How well do first-principles methods describe YNi5 (P6/mmm)?

Volume. Calculations give 13.1 Å³/atom with r2SCAN+rVV10, 13 Å³/atom with AM05, 13.48 Å³/atom with PET-OMat-S (machine-learned potential), 12.59 Å³/atom with DFT-LDA, 13.58 Å³/atom with SevenNet-l3i5 (machine-learned potential), 13.67 Å³/atom with MACE-MPA-0 (machine-learned potential), 13.02 Å³/atom with GGA-PBEsol, 13.18 Å³/atom with rSCAN, 13.24 Å³/atom with r²SCAN and 13.65 Å³/atom with GGA-PBE. Experiment gives 13.65 Å³/atom (diffraction) and 13.58 Å³/atom (diffraction).

Debye temperature. Calculations give 440 K with r²SCAN. Measurements give 449.8 K (Haucke compound, polycrystal, calorimetric, low-temperature calorimetry).

Lattice constant a. Calculations give 4.887 Å with GGA-PBE and 4.809 Å with GGA-PBEsol. In the lab it is 4.891 Å (CaCu5 type), 4.883 Å (diffraction) and 4.867 Å (diffraction).

Band gap. Calculations give 0.00 eV with GGA-PBEsol, 0.00 eV with r²SCAN, 0.00 eV with vdW-DF-cx, 0.00 eV with GGA-PBE, 0.00 eV with rev-vdW-DF2, 0.00 eV with DFT-LDA, 0.00 eV with rSCAN, 0.00 eV with WC, 0.00 eV with r2SCAN+rVV10, 0.00 eV with LDA (VWN), 0.00 eV with revPBE, 0.00 eV with TPSS, 0.00 eV with RPBE and 0.00 eV with AM05. In the lab it is 0 eV (Haucke compound, a metal, no gap).